* LiPF6 (R-3, No. 148): r2SCAN0 magnetization M 0.00 μ_B/atom
* Gd2MgSeS3 (R-3m, No. 166): r2SCAN maximum local moment m_max 6.97 Bohr magnetons, saturation magnetic polarisation Js 0.00 T, energy gain of the FM state over the most stable alternative spin configuration -2 meV per magnetic atom
* CsPbO(CO3) (Cm, No. 8): r2SCAN ρ_calc 5.60 g/cm^3, energy above the convex hull of competing phases 55 meV/atom, cohesion energy 4.71 eV atom⁻¹
* TbCo2Ge2 (I4/mmm): PBE formation energy from the elements -0.61 eV atom⁻¹
* SrAg2O4 (I41/a, No. 88): r2SCAN calculated band gap 1.32 eV
* Pb3ScAl3O6(PO4)2 (P321, No. 150): r2SCAN+rVV10 formation energy from the elements -2.63 eV atom⁻¹
* LiCrGe2O6 (R3, No. 146): r2SCAN maximum local moment m_max 2.39 Bohr magnetons, saturation magnetic polarisation Js 0.00 T, energy gain of the FM state over the most stable alternative spin configuration -3.7 meV per magnetic atom; vs experiment: LiCrGe2O6 (P21/c): ordered moment = 2.33 μB (for Cr)
* LiBaSF (P4/nmm, No. 129): r2SCAN ε∞ (r2SCAN) 3.59